First-principles data

hexagonal Co2Ge (space group P63/mmc), (0001)-oriented surface, same orientation, cut at a different position by r2SCAN (remark: perhaps lowered by a distortion) → surface energy 1.18 J/m^2
CsPdSe (space group P21/c) by r2SCANh → calculated minimum direct energy gap 0.99 eV, calculated band gap with SOC 0.78 eV, theoretical density 5.62 g/cm3, decomposition energy ΔE_d (compound minus competing phases) 36 meV per atom
RaBaGaTaO6 (space group F-43m), (331)-oriented surface by r2SCAN (remark: may be polar) → surface energy 1.43 J/m^2
La31YCTe23 (space group P1), (1-10)-oriented surface by r2SCAN+rVV10 → surface energy 0.90 J/m^2
Sr6Ti4IrNbV12O48 (space group P-1) by r2SCAN → volume per atom 14.3 Å³/atom
NaInGeSe4 (space group I-4) by HSE06 → calculated minimum direct energy gap 2.69 eV, calculated band gap with SOC 2.60 eV
La2Cu2O5 (space group Cmcm) by r2SCAN+U+rVV10 → volume per atom 13.0 Å³/atom [experiment: La2Cu2O5 (Pbam): volume = 12.53 Å³/atom (diffraction)]
Ni16GaSi31H (space group Cm), non-spin-polarized by r2SCAN → volume per atom 12.9 Å³/atom
ordered In0.4Al0.6P (space group Cmc21) by r2SCAN → ΔE_f -0.58 eV per atom
Hf2As (space group Pnnm), oxygen interstitial defect by r2SCAN → O binding energy (one added atom) 5.05 eV, volume change on inserting one O atom 0.0 Å^3, M_tot(host cell + one O atom) − M_tot(host cell) 0.00 μ_B
Tc3RuO (space group P-3m1) by r2SCAN → ΔE_f -0.50 eV per atom
Sc3MgAs4 (space group Pm-3m), (100)-oriented surface, slab: large by RPBE → RPBE adsorption energy of O -0.39 eV